Simulation summary

At the HSE06 level, the (100) surface of Pb2SnSe3 (Cmmm) (9.1 Å film) shows a calculated smallest direct gap of 0.816 eV. In experiments on Pb2SnSe3 (alloy, Fm-3m), the band gap is 0.1 eV (film, doped, 2 K, infrared Landau-level magneto-spectroscopy).
According to HSE06, tetragonal RbCl2F (P4/mmm) has a calculated smallest direct gap of 4.221 eV.